Computed values

According to DFT (r2SCAN), scandium zinc oxide (Sc<sub>3</sub>ZnO) in No. 63 has an electronic density of states near the Fermi level (within about 0.2 eV) of 0.500 states/eV per atom.
According to WC, strontium tantalum oxide (Sr<sub>2</sub>TaO<sub>4</sub>) in No. 139 (uniaxial [100] strain of +1.5%) has an electronic density of states near the Fermi level (within about 0.2 eV) of 0.368 states/eV per atom.
According to SOGGA, vanadium iron aluminum carbide (V<sub>3</sub>FeAl<sub>2</sub>C<sub>2</sub>) in No. 156 ((0001) biaxial strain, ε = +2%) has an electronic density of states near the Fermi level (within about 0.2 eV) of 0.490 states/eV per atom, an electron spin polarization in an energy window around E<sub>F</sub> of -24.46 % and a max. atomic spin moment m<sub>s</sub> of 1.595 μ_B.
According to BEEF-vdW, vanadium manganese tin silicide (V<sub>2</sub>MnSn<sub>5</sub>Si) in No. 5 ((001) biaxial strain, ε = +3.6%) has an electronic density of states near the Fermi level (within about 0.2 eV) of 0.808 states/eV per atom, an electron spin polarization in an energy window around E<sub>F</sub> of 27.00 % and a max. atomic spin moment m<sub>s</sub> of 3.220 μ_B.
At the SCAN level, the Nb-Cr-Mo compound Nb<sub>3</sub>Cr<sub>2</sub>Mo<sub>4</sub> in No. 164 (keeping the Nb<sub>3</sub>W<sub>2</sub>Mo<sub>4</sub> lattice) (remark: doubtful) shows an electronic density of states near the Fermi level (within about 0.2 eV) of 0.667 states/eV per atom.
At the DFT (LDA) level, AuPbBi in P3m1 (+2% biaxial strain in the (0001) plane) shows an electronic density of states near the Fermi level (within about 0.2 eV) of 0.401 states/eV per atom and an avg. Fermi velocity v<sub>F</sub> of 7.755 10⁵ m/s.
At the vdW-DF3-opt2 level, TiPt<sub>2</sub>S<sub>2</sub>Se<sub>4</sub> in No. 164 ((0001) biaxial strain, ε = +2%) shows an electronic density of states near the Fermi level (within about 0.2 eV) of 0.386 states/eV per atom.
According to hybrid DFT (HSE06), L21 TiCo<sub>2</sub>Al (remark: doubtful) has an electronic density of states near the Fermi level (within about 0.2 eV) of 0.198 states/eV per atom, an electron spin polarization in an energy window around E<sub>F</sub> of 99.10 % and a max. atomic spin moment m<sub>s</sub> of 1.084 μ_B. Experimentally, it has an ordered moment of 0.35 μB (for Co).
According to DFT (r2SCAN), the Fe-Pt-Mn compound Fe<sub>4</sub>Pt<sub>3</sub>Mn in No. 47 has an electronic density of states near the Fermi level (within about 0.2 eV) of 0.564 states/eV per atom, an electron spin polarization in an energy window around E<sub>F</sub> of -48.45 %, an arithmetic mean of the Voigt and Reuss shear moduli of 60.81 GPa, an E<sub>VRH</sub> of 164.5 GPa, a max. atomic spin moment m<sub>s</sub> of 3.883 μ_B and a ν (Hill average) of 0.352.
At the r2SCAN-L level, nickel iron selenide (NiFe<sub>2</sub>Se<sub>4</sub>) in No. 12 ((001) biaxial strain, ε = -2.25%) shows an electronic density of states near the Fermi level (within about 0.2 eV) of 0.570 states/eV per atom, an electron spin polarization in an energy window around E<sub>F</sub> of 8.77 % and a max. atomic spin moment m<sub>s</sub> of 2.429 μ_B.
At the TM level, Heusler MnCo<sub>2</sub>Ge ((111) biaxial strain, ε<sub>∥</sub> = +2%, ε<sub>⊥</sub> = 0) shows an electronic density of states near the Fermi level (within about 0.2 eV) of 0.344 states/eV per atom, an avg. Fermi velocity v<sub>F</sub> of 4.771 10⁵ m/s, an electron spin polarization in an energy window around E<sub>F</sub> of 96.31 % and a max. atomic spin moment m<sub>s</sub> of 3.065 μ_B. Experimentally, unstrained MnCo2Ge (Fm-3m) has an ordered moment of 3.25 μB (for Mn, XMCD).
At the DFT (PBEsol) level, nickel gold sulfide (Ni<sub>3</sub>AuS) in No. 221 (remark: doubtful) shows an electronic density of states near the Fermi level (within about 0.2 eV) of 0.569 states/eV per atom.
According to TPSS, YNi2O6 in P-31m has an electronic density of states near the Fermi level (within about 0.2 eV) of 0.617 states/eV per atom, an electron spin polarization in an energy window around E<sub>F</sub> of -67.40 % and a max. atomic spin moment m<sub>s</sub> of 0.109 μ_B.
At the BLYP level, W8Pt in I4/mmm shows an electronic density of states near the Fermi level (within about 0.2 eV) of 0.825 states/eV per atom.
According to DFT (PBEsol), the Fe-Rh-Pd compound Fe<sub>4</sub>RhPd<sub>3</sub> in No. 123 has an electronic density of states near the Fermi level (within about 0.2 eV) of 0.909 states/eV per atom, an electron spin polarization in an energy window around E<sub>F</sub> of -22.73 % and a max. atomic spin moment m<sub>s</sub> of 2.952 μ_B.
At the WC level, FeAlGe in P42/mmc shows an electronic density of states near the Fermi level (within about 0.2 eV) of 0.633 states/eV per atom.
According to WC, lanthanum platinum gallium nitride (LaPtGaN) in No. 129 (uniaxial [100] strain of -1.2%) has an electronic density of states near the Fermi level (within about 0.2 eV) of 0.329 states/eV per atom.
According to DFT (r2SCAN), the Hf-Pd-In compound HfPd<sub>4</sub>In<sub>3</sub> in No. 166 has an electronic density of states near the Fermi level (within about 0.2 eV) of 0.456 states/eV per atom.
According to HISS, Ta5Cr3 in P4/mmm has an electronic density of states near the Fermi level (within about 0.2 eV) of 0.761 states/eV per atom.
According to DFT (PBEsol), WMnFeGa in F-43m has an electronic density of states near the Fermi level (within about 0.2 eV) of 0.156 states/eV per atom, an avg. Fermi velocity v<sub>F</sub> of 3.082 10⁵ m/s, an arithmetic mean of the Voigt and Reuss shear moduli of 135.1 GPa, an E<sub>VRH</sub> of 347.6 GPa, a C11 of 429.8 GPa and a C12 of 192.7 GPa.
According to mBEEF, L21 FeCo<sub>2</sub>Ge ((001) biaxial strain, ε = +2%) has an electronic density of states near the Fermi level (within about 0.2 eV) of 0.167 states/eV per atom, an avg. Fermi velocity v<sub>F</sub> of 9.140 10⁵ m/s, an electron spin polarization in an energy window around E<sub>F</sub> of 83.88 %, a max. atomic spin moment m<sub>s</sub> of 3.087 μ_B, a strain energy of 7.042 meV atom⁻¹ and an average in-plane stress (tensile positive) of 5.207 GPa.
According to DFT (r2SCAN), CaNi4Sb2 in R-3m has an electronic density of states near the Fermi level (within about 0.2 eV) of 0.561 states/eV per atom.
According to PBEsol+SOC, BaMoF6 in R-3 (remark: doubtful: the average over energy may be far from the value at the Fermi level itself, and can even change the other way) has an electronic density of states near the Fermi level (within about 0.2 eV) of 0.942 states/eV per atom.
According to DFT (PBEsol), Hg<sub>2</sub>Ge<sub>2</sub>Sb<sub>3</sub>P in No. 5 has an electronic density of states near the Fermi level (within about 0.2 eV) of 0.054 states/eV per atom.
According to AM05, the Sc-Mn-Pt compound ScMnPt<sub>4</sub> in No. 216 has an electronic density of states near the Fermi level (within about 0.2 eV) of 0.706 states/eV per atom, an electron spin polarization in an energy window around E<sub>F</sub> of -35.26 % and a max. atomic spin moment m<sub>s</sub> of 4.334 μ_B.
At the BLYP level, δ-Pd2Al3 in P-3m1 shows an electronic density of states near the Fermi level (within about 0.2 eV) of 0.231 states/eV per atom.
According to DFT (PBEsol), ordered Sb<sub>3</sub>Te<sub>0.5</sub>Se<sub>1.5</sub> in No. 6 ((100) biaxial strain, ε = +3.6%) has an electronic density of states near the Fermi level (within about 0.2 eV) of 0.379 states/eV per atom, a strain energy of 16.33 meV atom⁻¹ and an average in-plane stress (tensile positive) of 2.440 GPa.
According to DFT (r2SCAN), the Ca-Ir-In compound CaIrIn<sub>2</sub> in No. 63 has an electronic density of states near the Fermi level (within about 0.2 eV) of 0.451 states/eV per atom.
At the rev-vdW-DF2 level, vanadium titanium niobium sulfide (VTiNbS<sub>6</sub>) in No. 8 (uniaxial [010] strain of -0.75%) shows an electronic density of states near the Fermi level (within about 0.2 eV) of 0.561 states/eV per atom, an electron spin polarization in an energy window around E<sub>F</sub> of 2.93 %, a max. atomic spin moment m<sub>s</sub> of 0.910 μ_B, a strain energy of 0.542 meV atom⁻¹ and an applied uniaxial stress (σ > 0 for tension) of -1.118 GPa.
At the DFT (PBEsol) level, Mg<sub>3</sub>Be<sub>2</sub>Se<sub>3</sub>Te<sub>2</sub> in No. 160 (at a pressure of 4 GPa) shows an electronic density of states near the Fermi level (within about 0.2 eV) of 0.085 states/eV per atom.
According to mBEEF, the W-Mo-Ga compound W<sub>2</sub>MoGa<sub>2</sub> in No. 127 (keeping the Ta<sub>2</sub>MoGa<sub>2</sub> lattice) has an electronic density of states near the Fermi level (within about 0.2 eV) of 0.680 states/eV per atom.
According to DFT (PBEsol), ordered Sn<sub>2.5</sub>Si<sub>1.5</sub>Pb in No. 44 ((001) biaxial strain, ε = +0.5%) has an electronic density of states near the Fermi level (within about 0.2 eV) of 0.174 states/eV per atom, a strain energy of 0.271 meV atom⁻¹ and an average in-plane stress (tensile positive) of 0.298 GPa.